{"formula": "NdSn5Sb4", "sg": "R-3m", "xc": "DFT-PBEsol", "heat of formation [eV per atom]": -0.2}
{"formula": "Ag2PrTlTe3", "sg": "R3m", "xc": "r2SCAN+rVV10", "heat of formation [eV per atom]": -0.7}
{"formula": "FeMn3GeAs", "sg": "Pmm2", "case": "pair: As Ge", "xc": "PET-OMATPES, in a cluster expansion on structures that the potential relaxed and DFT didn't", "antisite concentration at 1000 K from a cluster expansion fitted to a machine-learned potential [%]": 50, "chemical ordering energy from a cluster expansion fitted to a machine-learning potential [meV/atom]": 0.0}
{"formula": "Ba2SeI2", "sg": "R-3m", "xc": "DFT-r2SCAN", "average volume per atom [Å³ per atom]": 46}
{"formula": "Na2ZrS3", "sg": "C2/m", "xc": "DFT-HSE06", "calculated minimum direct band gap [eV]": 2.83}
{"formula": "NaCsSe", "sg": "P4/nmm", "xc": "DFT-PBE", "net spin moment [Bohr magnetons per atom]": 0.0}
{"formula": "RhLaGe", "sg": "P4/nmm", "xc": "DFT-PBE", "net spin moment [Bohr magnetons per atom]": 0.0}
{"formula": "AuPS4", "sg": "C2/m", "xc": "DFT-r2SCAN", "average volume per atom [Å³ per atom]": 31, "expt.": "AuPS4 (P-1): volume 26.50 Å³/atom (diffraction)"}
{"formula": "Cd2PtSr", "sg": "Cmcm", "xc": "DFT-r2SCAN", "average volume per atom [Å³ per atom]": 24}
{"formula": "Rh2CuPb", "sg": "Fm-3m", "xc": "DFT-r2SCAN", "theoretical density [g/cm³]": 12.90, "decomposition energy (negative if stable) [meV/atom]": 26, "cohesive energy E_c [eV per atom]": 4.45, "DOS at the Fermi level [per eV per atom]": 0.40}
{"formula": "Tl2Se", "sg": "P31m", "xc": "r2SCAN+rVV10", "net spin moment [Bohr magnetons per atom]": 0.0}
{"formula": "ThCaF6", "sg": "P2_1/m", "xc": "DFT-r2SCAN", "heat of formation [eV per atom]": -4.4}
{"formula": "Cr5KTe8", "sg": "C2/m", "xc": "DFT-PBE", "maximum atomic magnetic moment μ_max [Bohr magnetons]": 2.96, "magnetic polarization J [T]": 0.09, "magnitude of the spin polarisation of the Fermi-level density of states [%]": 85, "energy of the lowest non-ferromagnetic order relative to the ferromagnetic state [meV per magnetic atom]": -5}
{"formula": "Th2S3-type Ti2O3", "sg": "Pnma", "xc": "DFT-PBE", "theoretical density [g/cm³]": 5.20, "decomposition energy (negative if stable) [meV/atom]": 25, "cohesive energy E_c [eV per atom]": 6.85, "expt.": "Ti2O3 (R-3c): density 4.486 g/cm³ (298 K), cohesive energy 6.641 eV per atom (heats of formation)"}
{"formula": "Zr2Na5S3", "sg": "P-6m2", "xc": "DFT-r2SCAN", "heat of formation [eV per atom]": -1.0}
{"formula": "TiEu2O5", "sg": "P2_1/m", "xc": "the Hubbard-I limit (on PBEsol, with multiplets scaled to measurement)", "valence-band-to-4f charge-transfer energy [eV]": 3.36, "mean lanthanide oxidation state in the Hubbard-I limit": 3}
{"formula": "Be4LiNa3F12", "sg": "Ia-3", "xc": "DFT-HSE06", "calculated minimum direct band gap [eV]": 10.37}
{"formula": "Li9Ge2", "sg": "R-3m", "xc": "a learned potential, on a structure that the potential relaxed and DFT didn't", "MLIP-relaxed volume (no DFT relaxation) [Å³ per atom]": 15.54, "ΔE_f with both energy and relaxation from an ML potential instead of DFT [eV per atom]": -0.274, "ΔE_MLIP vs. competing phases (MLIP-relaxed, not DFT-relaxed) [meV/atom]": 31}
{"formula": "NiCs2As2", "sg": "Cmcm", "case": "temperature: 600, doping: 20", "xc": "DFT-r2SCAN", "p-type N_v*K* at 600 K and a carrier density of 10²⁰ cm⁻³": 0.5, "(S²σ)_max for hole doping (CRTA, τ = 10 fs, T = 600 K) [μW/(cm K²)]": 10.8, "peak thermoelectric power factor (PF) for holes along the most favourable axis at 600 K with a constant relaxation time of 10 fs [μW/(cm K²)]": 31.8, "p-type PF_best/PF_worst at 600 K and the optimal doping for the best axis": 189.8}
{"formula": "Be2Rh2U", "sg": "P4/nmm", "xc": "DFT-r2SCAN", "maximum atomic magnetic moment μ_max [Bohr magnetons]": 2.15, "magnetic polarization J [T]": 0.00, "magnitude of the spin polarisation of the Fermi-level density of states [%]": 0.0, "energy of the lowest non-ferromagnetic order relative to the ferromagnetic state [meV per magnetic atom]": -11}
{"formula": "WVBa2O6", "sg": "R-3m", "xc": "r2SCAN+U", "average volume per atom [Å³ per atom]": 14}
{"formula": "V5P3N", "sg": "P6_3/mcm", "case": "spin polarisation off", "xc": "DFT-r2SCAN", "heat of formation [eV per atom]": -0.9}
{"formula": "PtNaGe", "sg": "I-42m", "xc": "DFT-r2SCAN", "heat of formation [eV per atom]": -0.5}
{"formula": "CoCsCl4", "sg": "C2/c", "xc": "r2SCAN+U", "average volume per atom [Å³ per atom]": 29}